First-principles data

formula; symmetry; theory; hole conductivity effective mass (directional harmonic mean) [mₑ]; experimental value
orthorhombic GeS; Pnma; rev-vdW-DF2; 0.444; hole mass = 2.44 m_e (orthorhombic layered, along c, 77 K, ARPES)